compound & symmetry & system & method & remark & result & observed \\
\hline
SrTl & Pm$\bar{3}$m, No. 221 & - & SCAN & - & volume per atom 32.7 Å^3/atom & volume = 32.58 Å³/atom (diffraction) \\
L21 MnCo$_{2}$Ge & - & +1.6% strain along the [111] axis, no transverse cell relaxation & MACE-MPA-0 (machine-learned potential) & without LO-TO splitting & top zone-centre optical mode 228 cm^-1 & - \\